Within GGA-PBEsol, NbRuN2 in P-6 is found to have a volume per atom of 10.8 Å³ per atom.

TiMo3Co8 in P-4m2 (-1% biaxial strain in the (001) plane) was studied in PET-OMat-S (machine-learned potential), where its volume per atom equals 11.9 Å³ per atom.

B1 lead telluride (-0.5% equibiaxial strain in (001)) was studied in TASK, where its theoretical E_gap equals 1.54 eV. Measurements on unstrained PbTe (Fm-3m) find a band gap of 0.3 eV (approximate).

tetragonal Nb2TaC3 in I4/mmm was studied in SevenNet-l3i5 (machine-learned potential) (remark: without LO-TO splitting), where its top zone-centre optical mode equals 640 cm⁻¹.

SrAl2HfO6 in P4/mmm was studied in GGA-PBE, where its direction-averaged hole mass m_h (harmonic mean) equals 0.844 m0, its polycrystalline shear modulus in the Voigt-Reuss-Hill approximation equals 131.3 GPa, its Hill Young's modulus E_H equals 321.4 GPa, its C11 equals 345.8 GPa and its C12 equals 139.8 GPa.

Sb4Ga3BN8 in Pm was studied in GGA-PBE, where its theoretical E_gap equals 0.00 eV.

Within rev-vdW-DF2, orthorhombic PtMo2TiTe8 in Pmm2 is found to have a volume per atom of 25.8 Å³ per atom.

hexagonal Al3ScC3 in P6_3/mmc (ε = +1% along [0001], all other strain components zero) was studied in GGA-PBEsol, where its strain-induced change in total energy equals 1.035 meV/atom and its uniaxial stress σ (positive in tension) equals 3.001 GPa.

Within LDA, protoenstatite (magnesium metasilicate) (under biaxial strain of -4.5% in the (010) plane, other dimensions fixed) is found to have an average electron effective mass of 0.46 m0.

hexagonal NbP (niobium phosphide) in P6_3mc was studied in r²SCAN (remark: doubtful), where its average DOS within approximately ±0.2 eV of the Fermi level equals 0.397 states/eV per atom.

Within GGA-PBE, an isolated sheet of VSe2 (vanadium diselenide) (biaxial in-plane strain ε = +0.8%) (remark: not the ground state) is found to have a spin polarization near the Fermi level of -9.51 %, a strain-induced change in total energy of 0.528 meV/atom and a mean normal membrane stress (tension positive) of 0.571 N/m.

tetragonal CoMnLi2As2 in P-4m2 (-2.4% equibiaxial strain in (001)) was studied in GGA-PBE, where its unit cell dimension a equals 3.725 Å, its cell length c equals 6.369 Å, its mass density equals 5.217 g cm⁻³, its mean nearest-neighbour distance equals 2.504 Å and its maximum first-shell Co–neighbour separation r_max equals 2.842 Å.

trigonal NbMnP2 in P-3m1 was studied in GGA-PBEsol, where its net magnetic moment μ equals 0.47 μ_B/atom.

Li2TaNbO6 in R3 (+2% uniaxial strain along [0001]) was studied in LAK, where its direction-averaged hole mass m_h (harmonic mean) equals 1.991 m0.

monoclinic TiZrLaKO6 in P2/m (external pressure of 4.5 GPa) was studied in r²SCAN, where its volume per atom equals 12.7 Å³ per atom.

cubic CSiO4 in F-43m was studied in GGA-PBE (remark: without LO-TO splitting), where its top zone-centre optical mode equals 1282 cm⁻¹.

monoclinic VBiSe4 in P2_1/m (initial structure: P21) was studied in PBE+D3(BJ), where its direction-averaged hole mass m_h (harmonic mean) equals 0.635 m0 and its total energy with respect to the Cmcm structure equals -27.15 meV/atom.

Within GGA-PBEsol, tetragonal Ag4Sc in I4/m is found to have a total density of states (TDOS) at E_F of 0.357 states/eV per atom.

tetragonal Ni2FeCo in P4mm was studied in GGA-PBE, where its net magnetic moment μ equals 1.37 μ_B/atom.

B4 zinc oxide (ε = +2% along [1-100], all other strain components zero) was studied in LDA, where its direction-averaged hole mass m_h (harmonic mean) equals 0.425 m0, its strain-induced change in total energy equals 3.075 meV/atom and its uniaxial stress σ (positive in tension) equals 4.354 GPa. Experiment gives unstrained ZnO (P63mc) a hole mass of 0.59 m_e (overall value).

Within HSEsol, rhombohedral Sn3HfS8 in R-3m is found to have a theoretical minimum direct energy gap of 1.573 eV.

GaSe in Fm-3m was studied in PET-MAD-S 1.6 (machine-learned potential), where its volume per atom equals 20.4 Å³ per atom. Experimentally, GaSe (P63/mmc) has a volume of 24.24 Å³/atom (diffraction).

Within GGA-PBE, orthorhombic CrScGe in Pnma is found to have an E_form of -0.47 eV/atom.

Within rev-vdW-DF2, trigonal SnCdPCl in P3m1 is found to have an E_form of -0.21 eV/atom.

bilayer iridate Ir2Sr3O7 in Ccce (-1% strain applied along the [100] axis) was studied in SevenNet-l3i5 (machine-learned potential), where its volume per atom equals 13.6 Å³ per atom.

Within LDA, tetragonal Al3As2Sb in I-4m2 (remark: doubtful) is found to have an average electron effective mass of 0.35 m0.

Within mBJ, tetragonal SnTiPb2O6 in P4/mmm (lattice parameters set to Ca2TiSnO6 values) (remark: doubtful) is found to have an average electron effective mass of 0.89 m0.

rhombohedral AgAlO2 (silver aluminate) in R-3m was studied in GGA-PBEsol, where its E_form equals -1.93 eV/atom.

HfW3Mo2N6 in P-3m1 was studied in GGA-PBEsol, where its unit cell dimension a equals 2.855 Å, its cell length c equals 17.21 Å, its mass density equals 13.74 g cm⁻³, its mean nearest-neighbour distance equals 2.174 Å, its shortest Mo–X distance (X in the first shell) equals 2.173 Å and its maximum first-shell Mo–neighbour separation r_max equals 2.178 Å.

Within MACE-MPA-0 (machine-learned potential), orthorhombic Sn2SiGeO8 in Pmmm is found to have a bulk modulus B_0 of 193 GPa.

Within MACE-MPA-0 (machine-learned potential), monoclinic AuSc2NaO4 in C2/m (-1.6% strain applied along the [100] axis) is found to have a strain-induced change in total energy of 1.934 meV/atom and a uniaxial stress σ (positive in tension) of -2.476 GPa.

Within GGA-PBE, rhombohedral SnZnBr6 in R-3 is found to have a direction-averaged hole mass m_h (harmonic mean) of 0.489 m0.